Task: estimate the HSE06 result for Na2Cd3SnO6 (Fddd) (temperature: 300).
Answer: κ_L along c at room temperature (HSE06, phonon BTE) 1.45 W/(m·K)

Task: estimate the r2SCAN+rVV10 result for the (103) facet of tetragonal LiThSb2 (P4/nmm).
Answer: surface energy 0.98 J m-2

Q: What does r²SCAN give for the (110) surface of RbKBi2O6 (Fm-3m)?
A: The workfunction is 6.77 eV.

Task: estimate the r²SCAN result for rhombohedral TiTa7 (R-3m).
Answer: formation energy 0.03 eV atom⁻¹

Q: What does r²SCAN give for orthorhombic AgAsS (Pnma)?
A: The calculated energy band gap is 0.11 eV.

Task: estimate the RPBE result for Li3Y13O10N6 (P4/mmm) (compare: mixture).
Answer: volume calculated with the RPBE functional 14.01 Å^3/atom and RPBE enthalpy of formation ΔH_f at 0 K -2.297 eV atom⁻¹

Task: estimate the r²SCAN result for rhombohedral Sc2GeTe (R-3m).
Answer: net magnetization 0.00 Bohr magnetons per atom

Task: estimate the r²SCAN result for the (10-17) facet of rhombohedral NaScS2 (R-3m).
Answer: surface energy 0.56 J m-2

Task: estimate the HSE06 result for Mg4InGa3Sb4Se4 (P3m1).
Answer: calculated smallest direct gap 0.50 eV

Q: What does r²SCAN give for the (001) surface of CoMn4N5 (I4/m)?
A: The workfunction is 3.96 eV.

Task: estimate the r²SCAN result for the (210) facet of cubic CaHgSi (F-43m) (remark: perhaps lowered by a distortion).
Answer: surface energy 0.62 J m-2

Task: estimate the DD-r2SCANH with spin-orbit coupling result for GaAl4P5 (R3m).
Answer: calculated energy band gap 2.80 eV

Experimentally, HfSiO4 (tetragonal, I41/amd) has a density of 7 g/cm³ (298 K).
Q: What does PBE0 give for hexagonal HfSiO4 (P6422)?
A: The calculated smallest direct gap is 7.11 eV, the mass density is 3.98 g/cc and the formation energy ΔE_cp relative to the most competing phases is 175 meV atom⁻¹.

Q: What does r2SCAN+U give for orthorhombic CuZnVO4 (C2221)?
A: The shear modulus μ is 19 GPa and the Young's modulus is 53 GPa.

Task: estimate the r²SCAN result for trigonal ZnB4N4 (P-3m1).
Answer: width of the transparency window above the lowest plasmon 0.55 eV, width of the hyperbolic energy window 1.25 eV, C* value in CIELAB colour space 14, lightness L* 47, color coordinate a* -8 and CIELAB yellow-blue coordinate b* -11

Q: What does HSE06 give for triclinic Mg2AsI6F (P-1)?
A: The calculated energy band gap is 3.21 eV.

Q: What does r²SCAN give for Y5Ge2O12 (C2/m)?
A: The net magnetization is 0.05 Bohr magnetons per atom.

In experiments on Mo2O3(PO4)2 (Pnma), the volume is 13.79 Å³/atom (diffraction).
Task: estimate the r2SCAN+U result for monoclinic Mo2O3(PO4)2 (Pc).
Answer: V/N 14.1 Å^3/atom

Task: estimate the r²SCAN result for CaZrN2 (R-3m).
Answer: V/N 13.3 Å^3/atom

Q: What does HSE06 give for tetragonal LiAuGa2Te4 (P-4m2)?
A: The calculated energy band gap is 0.48 eV.

Q: What does r²SCAN give for orthorhombic Al2SiO5 (Cmcm)?
A: The net magnetization is 0.00 Bohr magnetons per atom.

Task: estimate the rev-vdW-DF2 result for InC3Te (P-6m2).
Answer: net magnetization 0.00 Bohr magnetons per atom

Q: What does r²SCAN give for rhombohedral YIrN2 (R-3m)?
A: The net magnetization is 0.00 Bohr magnetons per atom.

Q: What does r²SCAN give for the (110) surface of Zn3WN4 (Pmn21)?
A: The surface energy is 1.03 J m-2.